crystal & symmetry & system & theory & remark & result & measured \\
\hline
Zn$_{2}$SiGeSe$_{6}$ & R3, rhombohedral & - & HSEsol & - & calculated band gap 0.89 eV & - \\
TiS & P-6m2, hexagonal & - & PBEsol & - & lowest optical phonon at the zone centre (negative if imaginary) 344.3 cm⁻¹ & - \\
Cu2Ni4Sn3Sb3 & R32 & - & TPSS & doubtful: it includes the strain energy of another functional's geometry & energy of mixing from Ni2SnSb and Cu2SnSb in the P-6m2 structure 0.938 meV/atom & - \\
WOI4 & I4/m & - & HSE12+SOC & doubtful: so small a gap may close between the k-points & calculated band gap 0.03 eV & - \\
TiNiP & P-6m2 & - & HISS & - & density of states within about 0.2 eV of the Fermi level 0.497 states/eV per atom; mean Fermi velocity 3.857 10⁵ m/s & - \\
YTiMoIr$_{2}$ & I-4m2, tetragonal & - & PET-OMat-S (machine-learned potential) & - & volume 19.5 Å³/atom & - \\
AlB$_{2}$N$_{3}$ & P-4m2, tetragonal & under biaxial strain of +0.5% in the (001) plane & r²SCAN+D3(BJ) & - & calculated band gap 2.89 eV & - \\
Li$_{2}$TiO$_{3}$ & Cmmm, orthorhombic & - & PBEsol & - & volume 9.1 Å³/atom & Li2TiO3 (C2/c): volume 8.86 Å³/atom (diffraction) \\
beta-Y2Si2O7 & C2/m & -1% biaxial strain in the (001) plane & HSE06 & - & calculated smallest direct gap 6.699 eV & - \\
LaSb$_{2}$O$_{4}$Cl & P4/mmm, tetragonal & - & SCAN+rVV10 & - & hole mass (harmonic mean over directions) 0.781 m_e & - \\
Bi2Pt & Fm-3m & - & PET-OMAD-S (machine-learned potential) & - & shear modulus (Hill average) 18.18 GPa; Young's modulus (Hill average) 50.93 GPa; elastic constant C11 131.0 GPa; elastic constant C12 62.75 GPa; elastic constant C44 11.59 GPa; Poisson's ratio (Hill average) 0.401 & - \\
orthorhombic BaO₇Te₂Zn & Ama2, No. 40 & at 2.5 GPa & PBEsol & - & volume 13.7 Å³/atom & BaO7Te2Zn (Ama2) at ambient pressure: volume 14.12 Å³/atom (296 K, diffraction) \\
GaAlP$_{2}$ & R3m, rhombohedral & at 3 gigapascals & r2SCAN & - & lattice constant a 3.822 Å; lattice constant c 18.72 Å; density 3.337 g/cm³; mean distance to the nearest neighbour 2.340 Å; shortest distance from Al to its first shell of neighbours 2.339 Å; longest distance from Al to its first shell of neighbours 2.342 Å & - \\
RbKAuAs & P2$_{1}$/m, monoclinic & under biaxial strain of -1.5% in the (010) plane & optB88-vdW & - & volume 30.9 Å³/atom & - \\
LaYAuZn & P4mm, tetragonal & - & MACE-MPA-0 (machine-learned potential) & - & volume 25.1 Å³/atom & - \\
AgSn$_{2}$ & I4/mcm, tetragonal & - & r2SCAN & - & formation energy 0.14 eV/atom & - \\
ScNiF$_{6}$ & R-3, rhombohedral & - & PBEsol & doubtful & volume 12.7 Å³/atom & - \\
NaAgCdPbO4 & I-4 & - & r2SCAN & - & density of states within about 0.2 eV of the Fermi level 0.267 states/eV per atom & - \\
LiTiPdAl & F-43m, cubic & - & RPA@r²SCAN & - & formation energy -0.60 eV/atom & - \\
AgNCO & P21/m & -1% biaxial strain in the (001) plane & LDA & without LO-TO splitting & highest zone-center phonon frequency 2275 cm-1 & unstrained AgNCO (P21/m): highest zone-centre phonon 2152 cm⁻¹ (powder, FT-IR absorption) \\
CdAlB$_{4}$ & P6/mmm, hexagonal & - & TM & - & formation energy 0.14 eV/atom & - \\
HfTi5C3 & P31m & - & LDA & - & density of states within about 0.2 eV of the Fermi level 0.768 states/eV per atom & - \\
B$_{2}$Al$_{2}$NP$_{3}$ & C2, monoclinic & - & MS1 & - & volume 13.3 Å³/atom & - \\
ScMo$_{2}$B$_{4}$ & Immm, orthorhombic & - & r2SCAN & - & electron-phonon coupling constant λ 0.404; electrons' mean free path at 300 K 9.541 nm & - \\